Simulation summary

Q: What does r2SCAN+D3(BJ) give for the (10-11) surface of corundum-type V2O3 [R-3c] (6.0 Å film)?
A: The largest spin moment on one atom is 1.842 μB.

Task: estimate the PBEsol result for N-site C (CN) (site 3 of 6) in TaW₂N₃ [No. 156] (1 in 24).
Answer: density of states within about 0.4 eV of the Fermi level 0.598 states/eV per atom

Task: estimate the PBEsol result for the (001) Co₂SnGe surface [No. 14] (5.4 Å film).
Answer: surface energy 1.6 J/m2

Task: estimate the HSE06 result for the (100) Hf₄NbC₅ surface [No. 87] (7.2 Å film).
Answer: work function 3.2 eV

Q: What does r2SCAN give for Lu₂Au₂Sn [No. 136]?
A: The density of states within about 0.4 eV of the Fermi level is 0.362 states/eV per atom.

Task: estimate the r2SCAN result for the (101̄0) Ti₅Ni₇ surface [No. 164] (12.4 Å film).
Answer: mean distance to the nearest neighbour 2.426 Å, distance between the film's outermost nuclei 11.21 Å and shortest distance between two atoms 2.244 Å

Task: estimate the r2SCAN+D3(BJ) result for a neutral Ti vacancy (site 2 of 2) in NbTi2Mo2S10 [Cm] (30-atom cell) (remark: doubtful: the cell, or its vacuum, may be too small for this result).
Answer: mean outward shift of the defect site's first shell of neighbours 0.169 Å and largest shift of a host atom 0.652 Å

Q: What does MACE-MPA-0 (machine-learned potential) give for Ru-site Co (CoRu) in RuPdGa₂ [No. 225] (1 in 8)?
A: The substitution energy is 0.5 eV.

Q: What does r2SCAN+rVV10 give for the (110) Rb₂Co₂NiS₄ surface [No. 69] (7.3 Å film)?
A: The surface energy is 1.0 J/m2.

Q: What does mBEEF give for V₆PtIn [No. 200]?
A: The density of states within about 0.4 eV of the Fermi level is 1.151 states/eV per atom.

Task: estimate the PBEsol result for Cu-site Na (NaCu) in cubic Cu₃N (1 in 24).
Answer: substitution energy -0.2 eV

Task: estimate the r2SCAN+rVV10 result for Li-site Fe (FeLi) in Li₂O [No. 225] (1 in 32).
Answer: calculated widest gap near the Fermi level 2.463 eV and calculated gap between filled and empty levels 1.244 eV
When undoped Li2O (Fm-3m) is measured, the band gap is 8.0 eV.

Q: What does PET-OMat-S (machine-learned potential) give for a neutral Zr antisite on the Cu site (ZrCu) in ZrNiCuAl [No. 164] (32-atom cell, from the pure elements)?
A: The defect formation energy is 2.5 eV.

Task: estimate the PET-MAD-S 1.6 (machine-learned potential) result for BaSrSnTe₃ [No. 5].
Answer: shear modulus (Hill average) 18.61 GPa, Young's modulus (Hill average) 46.57 GPa, highest zone-centre vibration of the computed cell 131.0 cm⁻¹, energy of mixing from Ba2SnTe3 and Sr2SnTe3 in the C2/c structure 12.77 meV/atom, Poisson's ratio (Hill average) 0.251 and longitudinal speed of sound in a polycrystal 3.268 km/s

Task: estimate the r2SCAN result for Y-site Sr (SrY) (site 3 of 3) in MgY₂Zn₃ [No. 164] (1 in 12).
Answer: density of states within about 0.4 eV of the Fermi level 0.472 states/eV per atom

Task: estimate the WC result for Ag-site Pt (PtAg) in AgCu₆ [No. 139] (1 in 5).
Answer: density of states within about 0.4 eV of the Fermi level 0.283 states/eV per atom

Task: estimate the r2SCAN result for Ru₄Al₇Sb [No. 2] (far pair).
Answer: shortest distance between the two Sb atoms 4.036 Å

Task: estimate the rev-vdW-DF2 result for TaW₃S₇Se [No. 6].
Answer: density of states within about 0.4 eV of the Fermi level 0.274 states/eV per atom

Q: What does r2SCAN give for the (110) surface of VW3Cr4 [P4/mmm] (10.5 Å film)?
A: The work function is 4.8 eV.

Q: What does optB88-vdW give for Nb-site Zn (ZnNb) (site 1 of 3) in 4Ha-NbSe₂ (25% Zn)?
A: The density of states within about 0.4 eV of the Fermi level is 0.642 states/eV per atom.

Q: What does PET-MAD-S 1.6 (machine-learned potential) give for LaYAuZn [No. 99] (remark: without LO-TO splitting)?
A: The top optical phonon is 150 cm-1.

Task: estimate the WC result for Ga₂TeS₅ [No. 1] (remark: doubtful: it includes the strain energy of another functional's geometry).
Answer: energy of formation -0.4 eV/atom

Task: estimate the HSE06+D3(BJ) result for a sheet of YbOBr [P4/nmm] (2 layers) (remark: doubtful).
Answer: work function 7.6 eV

Task: estimate the PBEsol result for Sr₂WO₅ [No. 5].
Answer: volume 17 Å³/atom

Q: What does PBEsol give for Cs3BiTe3 [R3m]?
A: The mean electron mass is 0.40 m_e.

Q: What does rSCAN give for the neutral Ga self-interstitial (Gaᵢ) in Ga₄AlP₄As [No. 119] (50-atom cell, from the pure elements) (remark: doubtful: it includes the strain energy of another functional's geometry)?
A: The defect formation energy is 3.9 eV.

Task: estimate the BEEF-vdW result for a neutral missing Hf atom (Va_Hf) in Hf₂V₃Co [No. 166] (24-atom cell).
Answer: density of states within about 0.4 eV of the Fermi level 1.323 states/eV per atom

Task: estimate the r2SCAN+D3(BJ) result for a two-dimensional structure of Hf₃Se₄Te₂ [No. 12] (2 layers).
Answer: ionization energy 5.2 eV

Q: What does r2SCAN give for the (0001) MgCoO₃ surface [No. 148] (4.5 Å film)?
A: The net moment is 0.2 μB/atom.

Task: estimate the HSE06 result for Pb₃TeO₄I₂ [No. 5].
Answer: calculated widest gap near the Fermi level 2.597 eV and calculated gap between filled and empty levels 2.597 eV

Q: What does HSE12s give for a two-dimensional structure of Hf₂ZrTiSe₈ [No. 12] (2 layers)?
A: The ionization energy is 6.0 eV.

Task: estimate the PBEsol result for CaPd3Au2 [P6/mmm].
Answer: bulk modulus 130 GPa